When SnSi2C3 (space group Imm2) is calculated with RPA@r2SCAN, the energy of mixing from SiC and SnC in the F-43m structure is 50.96 meV/atom.

When ordered NbS1.25Se0.75 (space group P3m1) is calculated with PBEsol+DMFT, the largest lasting moment of a d shell in the paramagnet is 0.295 μB, the largest instantaneous moment of a d shell is 1.714 μB and the mass enhancement of the quasiparticles is 1.212.

When RbScS2 (space group P63/mmc) is calculated with LDA, the volume is 22.7 Å³/atom. When RbScS2 (R-3m) is measured, the volume is 23.98 Å³/atom (293 K, diffraction).

When HfRuRhGa (space group F-43m) (biaxially strained by +3% in the (001) plane) is calculated with PBEsol, the lowest optical phonon at the zone centre (negative if imaginary) is 152.9 cm⁻¹.